DFT results

[GGA-PBEsol] Mn5B2 (space group C2/c), +2% uniaxial strain along [010]: mean atomic volume = 9.2 A^3/atom
[GGA-PBEsol] tetragonal Rb3TcO4 (space group I-42m), -1% uniaxial strain along [100] (remark: doubtful): reciprocal of the direction-averaged inverse hole effective mass = 5.139 m_0
[r2SCAN+rVV10] Nb2Co4Al3 (space group P-3m1): ΔHf = -0.36 eV per atom
[GGA-PBEsol] tetragonal V3Cr5 (space group P4/mmm): mean atomic volume = 11.7 A^3/atom
[vdW-DF-cx] tetragonal Sc5Pt4Sn (space group P4/mmm), +2.4% uniaxial strain along [100]: electronic density of states near the Fermi level (within about 0.2 eV) = 0.662 states/eV per atom
[GGA-PBEsol] orthorhombic MgNi2O3 (space group Immm): electronic density of states near the Fermi level (within about 0.4 eV) = 0.392 states/eV per atom, spin polarization P close to the Fermi level = -4.52 %, largest atomic spin magnetic moment = 1.466 μ_B
[r²SCAN] tetragonal tin dioxide (space group I4/m), on the lattice of PbO2: average electron effective mass = 0.27 m_0 [experimental value: unstrained SnO2 (P42/mnm): electron mass = 0.3 m_e (density-of-states)]
[r2SCAN+SOC] trigonal yttrium oxyfluoride: computed minimum direct band gap = 5.444 eV [experimental value: band gap = 7.2 eV (powder)]
[r²SCAN] cubic PdAsSe (space group P213): electronic density of states near the Fermi level (within about 0.4 eV) = 0.429 states/eV per atom
[MS-PBEl] HfNbAg (space group I4mm): electronic density of states near the Fermi level (within about 0.2 eV) = 0.673 states/eV per atom, average vF = 4.108 10⁵ m/s
[HSE06+D3] monoclinic SiH2Br2 (space group C2/c), at 6 GPa: lattice parameter along the a axis = 12.62 angstrom, b lattice parameter = 3.964 angstrom, unit cell dimension c = 14.04 angstrom, mass density = 3.861 g/cc, mean nearest-neighbour (NN) spacing = 1.754 angstrom, d_min(Br–first shell) = 2.200 angstrom
[r²SCAN] Cr3Pt5 (space group P4/mmm), on the lattice of V3Pt5: transverse elastic wave velocity in the polycrystal = 2.419 km s⁻¹, elastic Debye temperature θD = 331.9 K